| Compound | Symmetry | System | Functional | Remark | Result | observed |
|---|---|---|---|---|---|---|
| Al₂LaGe₂ | P3̄m1 | - | PBE | - | volume 23.0 Å³/atom | volume = 22.43 Å³/atom (diffraction) |
| Hf2Zr2TiN5 | I4mm | +3.6% shear strain between [001] and [110] | LDA | - | density of states within about 0.2 eV of the Fermi level 0.350 states/eV per atom; energy relative to the unstrained cell 5.573 meV/atom; shear stress 4.689 GPa | - |
| MoSSe | Cm | - | GFN1-xTB (tight binding) | - | mean electron mass 0.84 m_e | - |
| ZnSiN2 | P3m1 | +1.2% biaxial strain in the (0001) plane | LDA | - | volume 10.3 Å³/atom | - |
| Mg3Zn4O7 | R3m | R3m order with 14% unlike pairs | PBE | - | energy relative to the R3m order with 29% unlike pairs 3.354 meV/atom | - |
| AlIn₂P₂Sb | Imm2 | - | PBE0 | - | calculated band gap 1.78 eV | - |
| In3NPAs | P3m1 | - | PBE | - | lattice constant a 4.044 Å; lattice constant c 10.07 Å; density 5.407 g/cm³; mean distance to the nearest neighbour 2.408 Å; shortest distance from In to its first shell of neighbours 2.192 Å; longest distance from In to its first shell of neighbours 2.685 Å | - |
| PtHfS₄ | P2/m | +2% biaxial strain in the (100) plane | PBE+D3(BJ) | - | volume 20.2 Å³/atom | - |
| Ge₂SiN₄ | P2₁/m | - | HSE06@PBE | - | calculated smallest direct gap 4.309 eV | - |
| CuLaOSe | P4/nmm | -2.4% biaxial strain in the (001) plane | r2SCAN+D3(BJ) | - | volume 17.4 Å³/atom | unstrained CuLaOSe (P4/nmm): volume = 18.19 Å³/atom (diffraction) |
| HfO₂ | P4₂/nmc | - | PBE | - | lattice constant a 3.589 Å; lattice constant c 5.229 Å; density 10.38 g/cm³; mean distance to the nearest neighbour 2.064 Å | HfO2 (phase not stated): density = 10.2 g/cm³ |
| ordered In₀.₅Ga₀.₅N | P3m1 | - | HSE06 | - | calculated band gap 1.43 eV | In0.5Ga0.5N (alloy, wurtzite, P63mc): band gap = 1.75 eV (film, 295 K, optical absorption) |
| NbFeSe₄ | P2/m | - | rev-vdW-DF2 | - | density of states within about 0.2 eV of the Fermi level 0.529 states/eV per atom; spin polarisation near the Fermi level -47.27 %; largest spin moment on one atom 0.843 μB | - |
| Mo₃ZrN₄ | P6̄m2 | P3m1 order with 6% unlike pairs | AM05 | - | density of states within about 0.4 eV of the Fermi level 0.434 states/eV per atom | - |
| IrTaO₄ | Cmmm | - | PBEsol | - | volume 11.2 Å³/atom | - |
| Al₂GaInS₆ | Cm | - | MS2 | doubtful | hole mass (harmonic mean over directions) 0.894 m_e | - |
| stannite SnCdCu₂Se₄ | I4̄2m | +0.5% biaxial strain in the (001) plane | LDA | - | volume 23.6 Å³/atom | unstrained SnCdCu2Se4 (I-42m): volume = 24.26 Å³/atom (diffraction) |
| HfSi₅N₈ | I4̄ | -0.8% uniaxial strain along [001] | PBEsol | - | lattice constant a 6.691 Å; lattice constant c 6.532 Å; density 4.894 g/cm³; mean distance to the nearest neighbour 1.757 Å; shortest distance from N to its first shell of neighbours 1.709 Å; longest distance from N to its first shell of neighbours 1.810 Å | - |
| Hg₂Zn₂S₃Se | Pmm2 | +1.6% uniaxial strain along [100], other dimensions held | PBE | doubtful: the gap is so narrow that the bands may be inverted | hole mass (harmonic mean over directions) 0.085 m_e | - |
| NiTi₇Si₈ | Cm | -1.5% biaxial strain in the (001) plane | SevenNet-l3i5 (machine-learned potential) | - | energy relative to the unstrained cell 4.090 meV/atom; mean in-plane stress, positive in tension -3.001 GPa | - |
| CrNaK₆As₄ | Pmn2₁ | - | PBE | - | volume 32.0 Å³/atom | - |
| ordered Mo₀.₇₅W₀.₂₅S₂ | Imm2 | +0.5% uniaxial strain along [100] | PBE+D3(BJ) | - | longest distance from W to its first shell of neighbours 2.407 Å; mean transverse strain -0.089 % | - |
| GaCuSSe | Cc | +1.5% biaxial strain in the (001) plane | PET-OMat-S (machine-learned potential) | - | energy relative to the unstrained cell 2.413 meV/atom; mean in-plane stress, positive in tension 1.206 GPa | - |
| Si₂CGe | P3m1 | - | r2SCAN | - | density of states within about 0.2 eV of the Fermi level 0.213 states/eV per atom | - |